Simulation summary

[DFT-PBE] PdAg3Cu2Sn2 [Pm]: energy of formation = -0.06 eV/atom
[PBE+U] Mn₃Cu₃GaO₈ [C2/m]: largest spin moment on one atom = 3.920 μB
[DFT-PBEsol] NbWO₄ [Cmmm], under uniaxial strain of -1.5% in the [100] direction: volume = 11.2 Å³/atom
[CHGNet 0.3.0 (machine-learned potential)] CuFeV₄O₁₂ [P-1], uniaxial strain ∥ [100]: +1%, transverse dimensions constant: energy relative to the unstrained cell = 0.180 meV/atom, uniaxial stress, positive in tension = 0.459 GPa
[MACE-MPA-0 (machine-learned potential)] TaNbS₅ [Imma] (remark: without LO-TO splitting): top optical phonon = 414 cm-1
[SCAN] Cs₂ZrF₄Br₂ [P4/mmm], uniaxial strain ∥ [001]: +2%, transverse dimensions constant (remark: doubtful): density of states at the Fermi level = 0.424 states/eV per atom
[AM05] Rb2GeS3 [C2/m], +4.5% biaxial strain in the (001) plane, other dimensions held: energy relative to the unstrained cell = 12.16 meV/atom, mean in-plane stress, positive in tension = 1.152 GPa
[PBE+D3] BiInO₃ [Pnma], +3% (001) biaxial strain, out-of-plane dimension fixed: energy relative to the unstrained cell = 21.81 meV/atom, mean in-plane stress, positive in tension = 7.491 GPa
[MACE-MPA-0 (machine-learned potential)] B20 NiSi [P213]: lowest optical phonon at the zone centre (negative if imaginary) = 138.1 cm⁻¹
[DFT-PBE] rock-salt ScN [Fm-3m]: volume = 11.5 Å³/atom; vs lab value: volume 11.39 Å³/atom (diffraction)
[DFT-PBE] monoclinic ZrO₂ [P2₁/c], uniaxial strain ∥ [010]: +2%, transverse dimensions constant (remark: doubtful: it includes the strain energy of another functional's geometry): energy relative to the unstrained cell = -3.604 meV/atom
[GW (G0W0@PBE)] SiCO₄ [Cmmm], under an applied pressure of 8 GPa: calculated band gap = 3.72 eV
[PET-OMAD-S (machine-learned potential)] PdTl2Si2 [P-3m1]: elastic constant C44 = 3.91 GPa, Poisson's ratio (Hill average) = 0.412
[DFT (r2SCAN)] WVS₂Se₂ [P3m1] (remark: doubtful: it includes the strain energy of another functional's geometry): energy of formation = -0.80 eV/atom
[HSEsol] GaHO₂, 2D sheet, in the AuHO₂ lattice: electron affinity = 3.62 eV
[DFT-PBE] CoNiO₂ [R-3m], biaxially strained by -1.2% in the (0001) plane: density of states within about 0.2 eV of the Fermi level = 0.619 states/eV per atom, mean Fermi velocity = 1.370 10⁵ m/s, spin polarisation near the Fermi level = -99.90 %, largest spin moment on one atom = 2.367 μB, energy relative to the unstrained cell = 1.597 meV/atom, mean in-plane stress, positive in tension = -2.464 GPa